First-principles data

PrMoO3 in Pnma; r2SCAN+U; maximum altermagnetic splitting ΔE_max: 0.16 eV; average AM spin splitting: 0.016 eV; stabilization energy of the best altermagnetic state over the best non-altermagnetic state: 9.6 meV per magnetic atom
CsNaMn2As2 in P4/nmm; r²SCAN; max. atomic moment: 4.03 Bohr magnetons; saturation magnetization: 0.00 T; energy advantage of parallel spin alignment over the best alternative arrangement: -396 meV per magnetic atom
Sc6FeHg2 in P-62m; GGA-PBEsol; net magnetic moment μ: 0.00 μB/atom
YCoSi2 in Cmcm; GGA-PBEsol; ΔE_f: -0.83 eV/atom
CoMnO2 in R-3m; r2SCAN+U; mean atomic volume: 10.3 A^3/atom
Lu3Rh2In4 in P-6; GGA-PBE; ΔE_f: -0.63 eV/atom
Cs2NaLaAs2 in P3m1; r²SCAN; ΔE_f: -0.81 eV/atom
AgInBr2 in Cmcm; HSEsol; computed bandgap: 2.48 eV
La4Pb3 in I-43d; GGA-PBE; ΔE_f: -0.63 eV/atom; vs measured: formation enthalpy -489.1 kJ/mol (300 K, direct isoperibol calorimetry)
Sr2MnO3(OH) in P2_1; HSE; Heyd–Scuseria–Ernzerhof (HSE06) energy gap E_g: 1.08 eV
CdMnIrO6 in P-31c; r²SCAN; max. atomic moment: 2.43 Bohr magnetons; saturation magnetization: 0.00 T
Nb5Se4 in I4/m; r2SCAN+rVV10; ΔE_f: -0.82 eV/atom